Q: What does optB88-vdW give for orthorhombic AgPdSi₂ (Cmcm, orthorhombic)?
A: The volume is 16.9 Å³/atom.

Task: estimate the r2SCAN result for a two-dimensional structure of SnMgO₂ (in-plane strain: -1%, biaxial) (remark: doubtful).
Answer: hole mass (harmonic mean over directions) 1.515 m_e

Q: What does AM05 give for monoclinic Fe₂GeS₂Se (Pc, monoclinic) (-2.4% strain along the [001] axis, no transverse cell relaxation)?
A: The computed smallest direct gap is 0.334 eV.

Q: What does RPBE give for tetragonal Sr₂ZrRuO₆ (P4/mmm, tetragonal) (at 4 GPa)?
A: The spin polarisation near the Fermi level is -39.13 %.

Task: estimate the PBEsol result for monoclinic ordered Hf₀.₂₅Ti₀.₇₅O₂ (Cm, monoclinic).
Answer: volume 12.5 Å³/atom

Q: What does PBE give for LiSbTi2S6 (R3) (-0.75% uniaxial strain along [0001])?
A: The mean electron effective mass is 1.05 m_e.

Task: estimate the WC result for hexagonal MgAl (P6̄m2, hexagonal).
Answer: formation energy 0.04 eV/atom

Task: estimate the PBEsol result for NiAgIn (P3m1).
Answer: density 9.801 g/cm³, mean distance to the nearest neighbour 2.578 Å, lattice constant a 4.422 Å, lattice constant c 11.26 Å and mean distance from the Ag site to its 14 nearest neighbours 2.995 Å

Q: What does HSEsol give for trigonal PbZrN₂ (P3m1, trigonal) (at 3 GPa)?
A: The computed smallest direct gap is 1.364 eV.

Task: estimate the rSCAN result for In2AlAsSb2 (P3m1) (remark: doubtful: it includes the strain energy of another functional's geometry).
Answer: formation energy -0.30 eV/atom

Task: estimate the PBE result for tetragonal HfNbO₄ (I4₁/amd, tetragonal) ((100)-plane biaxial strain: +1.5%, cell clamped out of plane).
Answer: mean distance to the nearest neighbour 2.198 Å, shortest distance from Hf to its first shell of neighbours 2.209 Å and longest distance from Hf to its first shell of neighbours 2.213 Å

Q: What does BLYP give for orthorhombic Si₂GeO₆ (C222, orthorhombic) (biaxial ε∥ = -0.8%, (001) plane)?
A: The mean electron effective mass is 1.35 m_e.

Q: What does non-SCC DFTB+LJ (tight binding) give for a two-dimensional structure of MoS₂?
A: The computed band gap is 0.00 eV.

Q: What does PBEsol give for a two-dimensional structure of NiClBr (remark: doubtful)?
A: The electron affinity is 5.05 eV.

Task: estimate the PBE result for cristobalite-type BPO₄ (biaxial ε∥ = -3%, (001) plane).
Answer: volume 10.5 Å³/atom
In the lab, unstrained BPO4 (I-4) shows a volume of 10.38 Å³/atom (diffraction).

Q: What does WC give for cubic PtSb (Fm3̄m, cubic)?
A: The density of states within about 0.2 eV of the Fermi level is 0.475 states/eV per atom and the mean Fermi velocity is 11.36 10⁵ m/s.